Simulation summary

r²SCAN gives Hf₁₀C₉ (space group #15) (remark: metallic, and in good metals electrons carry most of the heat) a bulk/shear modulus ratio of 1.25, a longitudinal sound velocity of 6.06 km/s, a speed of sound (transverse waves) of 3.77 km/s, a mean sound speed of 4.15 km/s, a T_Debye of 523 K and a glass limit of κ_lat of 1.4 W/m·K.

r²SCAN gives TiTa₅Pt₂ (space group #115) an elastic constant C11 of 457 GPa, an elastic constant C12 of 122 GPa, an elastic constant C13 of 123 GPa, an elastic constant C33 of 440 GPa, an elastic constant C44 of 89.1 GPa and an elastic constant C66 of 90.9 GPa.

r²SCAN predicts that ScZrRhAu (space group #99) has an Au 5d orbital occupancy per atom of 9.6 and an occupied Au 5d band centre relative to EF of -5.24 eV.

r²SCAN gives RbOsO3 (space group P63/mmc) an abs(m_spin) on Os (SOC) of 0.91 Bohr magnetons.

r²SCAN gives La4UN5 (space group I4) a formation energy from the elements of -1.58 eV atom⁻¹.

r²SCAN predicts that Mg5HfIr6 (space group Cmmm) has a Hf 5d orbital occupancy per atom of 3.1, an occupied Hf 5d band centre relative to EF of -3.13 eV, an Ir 5d orbital occupancy per atom of 8.4 and an occupied Ir 5d band centre relative to EF of -2.23 eV.

r²SCAN predicts that CsGe3TaO9 (space group P-6c2) has a formation energy from the elements of -2.22 eV atom⁻¹.

r²SCAN gives CuGeO3 (space group P-1) a calculated minimum direct energy gap of 1.34 eV. In experiments on CuGeO3 (dehydrated dioptase type, R-3), the band gap is 3.47 eV (powder, 300 K, UV-VIS reflectance).

r²SCAN gives LiBiPd₂O₄ (space group #129) a principal component of the electric field gradient at the lithium site of -0.05 ×10²¹ V/m², an asymmetry parameter η of the Li EFG tensor of 0.00, an absolute value of eQV_zz/h at the lithium nucleus of 0.048 MHz, a max. NQR freq. (Li) of 0.024 MHz, a principal component of the electric field gradient at the bismuth site of -44.2 ×10²¹ V/m² and an asymmetry parameter η of the Bi EFG tensor of 0.00.

r²SCAN predicts that La8RhPd2 (space group C2/m) has a plasma frequency of 2.08 eV, a root mean square (RMS) electron velocity on the Fermi surface of 2.43 ×10⁵ m/s, a figure of merit ρ0λ of 29.7 ×10⁻¹⁶ Ω m², a minimum plasma energy ħω_p of 1.77 eV, a maximum Drude plasma frequency of 2.35 eV and a ρλ along the most favorable axis of 24.4 ×10⁻¹⁶ Ω m².

r2SCAN+rVV10 gives RbHgPdBr5 (space group C2/c) a principal component of the electric field gradient at the rubidium site of -1.71 ×10²¹ V/m², an asymmetry parameter η of the Rb EFG tensor of 0.09, an absolute value of eQV_zz/h at the rubidium nucleus of 5.51 MHz and a max. NQR freq. (Rb) of 2.76 MHz.

r²SCAN gives SrCuGe₃ (space group #107) a shear modulus of 36.0 GPa, a Young's modulus of 92.6 GPa, a Poisson's ratio of 0.28, a theoretical density of 6.15 g/cm^3, a bulk modulus −V(∂P/∂V) of 71.8 GPa and a universal anisotropic index of 0.60.